First-principles data

HSE run on LaYCu4Si4 in Cmmm finished: atomic volume = 16.5 A^3/atom
r²SCAN run on orthorhombic MgV₂O₅ in #63, P = 3 GPa finished: atomic volume = 12.3 A^3/atom
r2SCAN+rVV10 run on triclinic C₁₂H₁₂Br₁₂ in #2 finished: atomic volume = 16.4 A^3/atom
WC run on InSb in P63/mmc, at 1 GPa finished: atomic volume = 27.8 A^3/atom; vs experiment: InSb (F-43m) at ambient pressure: volume = 34.12 Å³/atom (diffraction)
BEEF-vdW run on L12 VPd₃, +3% [001] uniaxial strain finished: atomic volume = 15.3 A^3/atom; vs experiment: unstrained VPd3 (I4/mmm): volume = 14.34 Å³/atom (diffraction)
PET-OMAD-S+D3(BJ) (machine-learned potential) run on AlAsSiS in P3m1 (remark: doubtful: it relaxed to a cell whose proportions differ from the given one's by over 8%) finished: atomic volume = 20.6 A^3/atom
r2SCAN+D3(BJ) run on monoclinic C₁₆H₁₁BrO in #14 (remark: doubtful: the cell isn't fully relaxed) finished: atomic volume = 10.3 A^3/atom; vs experiment: volume = 10.64 Å³/atom (153 K, diffraction)
r²SCAN run on rhombohedral BaNiCl₆ in #166 finished: atomic volume = 24.4 A^3/atom